Computed values

PET-OMAD-S (machine-learned potential) gives rhombohedral LuScPt2Bi2 [R3m] (remark: without LO-TO splitting) a highest zone-center phonon of 215 cm-1.
PBEsol gives the (010) surface of Sr2CN2Cl2 [C2/m] (4.2 Å film) an ionization potential of 5.26 eV.
AM05 predicts that the (11-20) face of rhombohedral Cd2Zn3S5 [R3m] (7.8 Å thin film) has an electron affinity of 3.75 eV.
WC gives cubic CdCuAl4O8 [F-43m] (remark: doubtful: it includes the strain energy of another functional's geometry) an energy of mixing from CuAl2O4 and CdAl2O4 in the I41/amd structure of 17.29 meV/atom.
revPBE predicts that monoclinic K4AgAuBiSb [Cm] (remark: doubtful: it includes the strain energy of another functional's geometry) has an energy of mixing from K4AgAuSb2 and K4AgAuBi2 in the C2/m structure of 0.876 meV/atom.
rev-vdW-DF2 predicts that Te substituting for Se (site 1 of 2) in W3MoS4Se4 [Pmm2] (1 in 8) has a substitution energy of 0.96 eV.
PBEsol gives a neutral Cu interstitial in Ba2HfO4 [I4/mmm] (35-atom cell) a largest shift of a host atom of 0.551 Å.
PBEsol predicts that a (100) film of Li2VO2F (about 9 Å thick (on the ordered crystal's own axes), with Fe for the outermost V) has a work function of 4.20 eV.
SevenNet-0 (machine-learned potential) gives NaGdSSe [R3m] a shear modulus (Hill average) of 20.61 GPa, a Young's modulus (Hill average) of 52.36 GPa, an elastic constant C11 of 77.20 GPa, an elastic constant C12 of 26.23 GPa, an elastic constant C13 of 21.88 GPa and an elastic constant C33 of 53.76 GPa.
r²SCAN predicts that a nickel-on-zinc substitution (site 1 of 4) in monoclinic MgZnO2 [Cm] (x_Ni = 25%) has a net spin moment of the cell of 2 μB and a largest spin moment on one atom of 1.687 μB.
r²SCAN gives orthorhombic Al3AsSb2 [Imm2] a volume of 27.2 Å³/atom.
PBEsol0 predicts that rhombohedral BiAsFeAlO6 [R3] has a magnetic moment of 0.50 μB/atom.
PBE gives rhombohedral ScAlO3 [R3c] a lattice constant a of 5.110 Å, a lattice constant c of 13.36 Å, a density of 3.956 g/cm³, a mean distance to the nearest neighbour of 1.929 Å and a shortest distance between two atoms of 1.893 Å. Measurements on ScAlO3 (perovskite, Pnma) find a density of 4.28 g/cm³.
PET-OMat-S (machine-learned potential) gives a 2D slab of W3TeS5 a highest zone-centre vibration of the computed cell of 412.3 cm⁻¹.
LDA gives cubic Ta12SnGeSi2 [Fm-3] a density of states within about 0.4 eV of the Fermi level of 0.963 states/eV per atom.
HSE06@PBE gives the (1 0 0) face of orthorhombic Al3PSb2 [Imm2] (8.4 Å thin film) a calculated smallest direct gap of 1.750 eV.
PBE gives tetragonal Ba4Zr2SnPbO12 [I4/mmm] (remark: doubtful) a hole mass (harmonic mean over directions) of 1.271 m_e.
PBEsol predicts that monoclinic Li4La4Si5Ge [Cm] has an energy of mixing from Li2La2Ge3 and Li2La2Si3 in the Cmcm structure of 8.163 meV/atom.
r²SCAN gives the (11-20) face of rhombohedral Pb2TeS [R-3m] (8.7 Å thin film) an ionization potential of 4.88 eV.
rev-vdW-DF2 gives a sheet of orthorhombic GeS [Pnma] (3 layers) an electron affinity of 3.76 eV. When GeS (Pnma) is measured, the electron affinity is 4.11 eV (photoemission ionisation energy minus band gap).
PBE+D3(BJ) predicts that the (10-10) face of AlN (16.2 Å thin film) has an ionization potential of 5.64 eV. When AlN (P63mc) is measured, the ionisation energy is 9.5 eV (air-exposed epitaxial film, unchanged after sputter and anneal, synchrotron ARUPS).
PBEsol gives the (0 1 0) face of monoclinic Sb4Se3Te3 [C2/m] (6.2 Å thin film) a surface energy of 0.50 J/m2.
PBE predicts that the (1 0 0) face of MnP-type NiSi [Pnma] (7.7 Å thin film) (remark: doubtful: it includes the strain energy of another functional's geometry) has a surface energy of 2.13 J/m2.
PBE gives the (110) surface of rock-salt PbTe [Fm-3m] (13.6 Å film) an electron affinity of 3.96 eV. In experiments on PbTe (Fm-3m), the electron affinity is 4.6 eV (photoemission).
PET-OMAD-S (machine-learned potential) predicts that an yttrium-on-zirconium substitution (site 1 of 2) in a sheet of HfZr2TaS8 (substitution level 1/4) has a substitution energy of -0.47 eV.
PBE+U predicts that rhombohedral NiO [R-3m] has a largest spin moment on one atom of 1.698 μB. In the lab, it shows an ordered moment of 1.94 μB (for Ni, 2 K, neutron powder diffraction).
LDA predicts that the (1 1 0) face of orthorhombic TiMoGe2Si2 [F222] (4.2 Å thin film) has a work function of 4.87 eV.
PBEsol gives a (100) film of MgGeO3 (about 11 Å thick (on the ordered crystal's own axes), with Se for the outermost O) (remark: doubtful) a density of states within about 0.2 eV of the Fermi level of 0.114 states/eV per atom.
PBEsol predicts that tetragonal TiTa2Ru3 [P4/mmm] has an elastic constant C33 of 356.1 GPa and an elastic constant C44 of 89.75 GPa.
PBE+D3(BJ) gives neutral chromium on the tungsten site in trigonal WCrS2Se2 [P3m1] (vs. pure elements, 24 atoms/cell) a formation energy of 0.37 eV.
PBE gives the (010) surface of Ir5CoAl6 [Cmmm] (12.7 Å film) a mean distance to the nearest neighbour of 2.528 Å, a distance between the film's outermost nuclei of 10.78 Å and a shortest distance between two atoms of 2.472 Å.
PBE+D3(BJ) gives the (1 1 0) face of CsCl-type CsBr (6.0 Å thin film) (remark: doubtful: it includes the strain energy of another functional's geometry) a surface energy of 0.24 J/m2.